Simulation summary

* KTlCl2(11-20) surface in R3m, t_film = 4.3 Å: DFT (PBEsol) electron affinity 1.69 eV
* MnPd2Pt2Zn3 in Pmmm: DFT-LDA net moment 0.56 μB/atom
* Bi2Te2S in C2/m: PET-OMAD-S+D3(BJ) (machine-learned potential) shear modulus (Hill average) 23.57 GPa, Young's modulus (Hill average) 60.32 GPa, Poisson's ratio (Hill average) 0.280
* YRh3P in I4mm, point defect V_Y×, calculated in a cell of 25 atoms: HSE06 hybrid DFT density of states within about 0.4 eV of the Fermi level 0.484 states/eV per atom
* ordered PtS0.5Se1.5, 2D form: r²SCAN+SOC (remark: doubtful) ionization energy 6.08 eV
* Ga3Al3P2As4 in Pm, point defect Cd_Ga (site 1 of 3), doped with 8.33% cadmium: optB88-vdW calculated widest gap near the Fermi level 1.252 eV, calculated gap between filled and empty levels 0.000 eV
* Ir2Pt in P-3m1, point defect Ag_Pt, 1 out of 9: DFT (PBEsol) substitution energy 0.72 eV
* NbW2Mo4(110) surface in Fmmm, t_film = 6.4 Å: MVS work function 4.02 eV
* TiCoAl in I4mm, point defect V_Al×, 27 atoms per supercell, pure elements as reference: r²SCAN+rVV10 defect formation energy 3.07 eV
* Hg2ZnS3 in Cmc21: DFT (PBEsol) energy of formation -0.42 eV/atom
* 1T-NbSe2, point defect Ni_Nb, 1 out of 9: r2SCAN meta-GGA density of states within about 0.4 eV of the Fermi level 0.503 states/eV per atom
* Ti2GaC MAX phase in P63/mmc, Ta substituting for Ti, 1 in 16: r2SCAN meta-GGA lattice constant a 3.073 Å, lattice constant c 13.35 Å, mean distance from the doped site to its 3 nearest neighbours 2.133 Å, change in volume per atom 0.264 %
* Fe2Co5RuGa8 in I4/mmm: DFT (PBEsol) volume 11.7 Å³/atom
* MgYPdAg in F-43m: DFT (PBEsol) elastic constant C44 20.57 GPa, Poisson's ratio (Hill average) 0.390, longitudinal speed of sound in a polycrystal 4.029 km/s, transverse speed of sound in a polycrystal 1.714 km/s, elastic Debye temperature 214.4 K
* CsCdBr3 in P63/mmc, point defect Cd_i×, 30 atoms per supercell, pure elements as reference: r2SCAN meta-GGA defect formation energy 1.73 eV
* zincblende ZnS, point defect Sn_Zn, 1 out of 16: DFT-LDA calculated widest gap near the Fermi level 0.915 eV, calculated gap between filled and empty levels 0.915 eV; vs experimental value: undoped ZnS (F-43m): band gap 3.72 eV (single crystal, 300 K)